[r2SCAN+rVV10] orthorhombic BaSrCuO3 [Pmmm, #47], superlattice with 1/1 periodicity (remark: doubtful): net magnetic moment μ = 0.04 Bohr magnetons per atom
[LDA+SOC] tetragonal USbSe [P4/nmm, #129]: net magnetic moment μ = 0.58 Bohr magnetons per atom; vs measured: saturation moment per atom 0.56 μB (5 K, spontaneous moment from easy-axis magnetisation)